Calculated properties

## Cs2TlCl5 [I4mm], (100) surface, 19.3 Å film
r²SCAN results
calculated Eg (direct): 2.659 eV

## β-TaNO, (100) slab, 14.7 Å thick film
HSEsol results
calculated Eg (direct): 2.661 eV
expt.: bulk TaNO (P21/c): smallest direct gap = 2.67 eV (powder, optical)

## Ba2BiNbO6 [C2/m], (010) slab, 6.0 Å thick film
HISS results
calculated Eg (direct): 4.828 eV
expt.: Ba2BiNbO6 (double perovskite, R-3): smallest direct gap = 3.24 eV (film, UV-vis transmission and reflection)

## Cu2AlBSe4 [I-4], (100) slab, 13.4 Å thick film
HISS+SOC results
calculated Eg (direct): 1.883 eV